Calculated properties

1. Ca2MgSi2O7 in P-421m, Au substituting for Mg, 1 in 4: GGA-PBEsol calculated widest gap near the Fermi level 2.885 eV, calculated gap between filled and empty levels 0.443 eV; vs lab value: undoped Ca2MgSi2O7 (P-421m): optical gap 7.0 eV (roughly, between 10 K and room temperature, from the excitation spectra of Eu²⁺)
2. K2PtAs2 in Cmcm, (100) surface, 6.3 Å film: r2SCAN meta-GGA surface energy 0.21 J/m2
3. InGa3BP5 in R3m: PET-MAD-S 1.6+D3(BJ) (machine-learned potential) formation energy -0.29 eV/atom
4. L12 PdCu3 in Pm-3m: MS-PBEl density of states within about 0.4 eV of the Fermi level 0.413 states/eV per atom
5. TiSn4S5Se5 in Cm, sheet, 2 layers: HSE06+D3(BJ) calculated band gap 0.94 eV
6. CaP2O4H4 in C2/c, neutral vacant H site (site 1 of 2), relative to the pure elements, supercell of 66 atoms: HSE06+D3(BJ) (remark: doubtful: it includes the strain energy of another functional's geometry) formation energy 1.68 eV
7. PtNi3Al6 in P3m1, (11-20)-oriented surface, 4.1 Å thick film: r2SCAN meta-GGA calculated band gap 0.00 eV
8. Pt9ZnSn2 in P4/mmm, neutral Sn on the Pt site (site 4 of 4), relative to the pure elements, supercell of 24 atoms: rev-vdW-DF2 (remark: doubtful: it includes the strain energy of another functional's geometry) formation energy 0.64 eV
9. LaYPt2 in Amm2, (010) surface, 5.7 Å film: HSE06 hybrid DFT (remark: doubtful: it includes the strain energy of another functional's geometry) surface energy 1.26 J/m2
10. LaAl2SnSi in Cmcm: PET-OMat-S (machine-learned potential) volume 22.6 Å³/atom
11. SrCuGe in P-6m2, (11-20) surface, 6.2 Å film: HSE06 hybrid DFT calculated band gap 0.00 eV
12. TiNbGe in P-62m: GGA-PBEsol density of states within about 0.4 eV of the Fermi level 0.780 states/eV per atom
13. Sc3Ru2NiSn3 in P-62m: PET-OMat-S (machine-learned potential) elastic constant C44 64.76 GPa, Poisson's ratio (Hill average) 0.326, longitudinal speed of sound in a polycrystal 4.831 km/s, transverse speed of sound in a polycrystal 2.453 km/s, elastic Debye temperature 309.7 K
14. BaSnO3 in R-3c: PBEsol+D3(BJ) (remark: doubtful: it includes the strain energy of another functional's geometry) formation energy -2.43 eV/atom
15. Cu2ZrS3 in C2/m, (100)-oriented surface, 9.1 Å thick film: HSE06 hybrid DFT calculated smallest direct gap 2.054 eV
16. HfMoCr4 in F-43m, neutral vacant Mo site, 24 atoms per supercell: BEEF-vdW density of states within about 0.4 eV of the Fermi level 1.018 states/eV per atom
17. Zr4C2TeSe in P-6m2: r2SCAN meta-GGA volume 17.4 Å³/atom
18. Te2Se in P63mc, sheet, 1 layer: HISS+SOC calculated band gap 0.91 eV
19. AsSe2 in C2/m, sheet, 1 monolayer: optB88-vdW ionization energy 5.15 eV
20. RaCd2P2 in P-3m1, (11-20) surface, 11.0 Å film: BEEF-vdW (remark: doubtful: it includes the strain energy of another functional's geometry) surface energy 0.59 J/m2
21. HfTiNbN3 in P3m1: SevenNet-0 (machine-learned potential) shear modulus (Hill average) 87.04 GPa, Young's modulus (Hill average) 236.7 GPa, elastic constant C11 390.6 GPa, elastic constant C12 211.1 GPa, elastic constant C13 244.4 GPa, elastic constant C33 348.3 GPa
22. half-Heusler TaCoSn: r2SCAN meta-GGA formation energy -0.26 eV/atom
23. MgZrPdZn in F-43m: HISS calculated band gap 0.00 eV
24. MnPd10 in C2/m, (001)-oriented surface, 11.8 Å thick film: GGA-PBEsol density of states within about 0.2 eV of the Fermi level 1.696 states/eV per atom, spin polarisation near the Fermi level 8.60 %, largest spin moment on one atom 3.810 μB
25. Mn2Rh3Ge in P-3m1: HSE06 hybrid DFT (remark: doubtful: it includes the strain energy of another functional's geometry) formation energy -0.74 eV/atom
26. Sr3SeTe2 in Immm, (001)-oriented surface, 20.6 Å thick film: optB88-vdW ionization energy 4.13 eV
27. WMo2Se6, neutral Se on the Mo site (site 1 of 2) in a sheet, relative to the pure elements, supercell of 27 atoms: AM05 (remark: doubtful: it includes the strain energy of another functional's geometry) formation energy 5.48 eV
28. Ni3Si in I4/mmm, (100)-oriented surface, 8.7 Å thick film: HSE03 (remark: doubtful: it includes the strain energy of another functional's geometry) surface energy 2.17 J/m2
29. InAlAsSb in Pmn21, (110)-oriented surface, 15.0 Å thick film: SCAN electron affinity 3.98 eV
30. LaY2In in I-4m2, (100)-oriented surface, 7.1 Å thick film: GGA-PBEsol density of states within about 0.2 eV of the Fermi level 1.621 states/eV per atom
31. ScMn4Al8 in C2/m: r2SCAN meta-GGA lattice constant a 9.924 Å, lattice constant b 8.661 Å, lattice constant c 4.848 Å
32. Sc4FeCo3 in I4/mmm, (100)-oriented surface, 4.3 Å thick film: HSE06 hybrid DFT work function 3.41 eV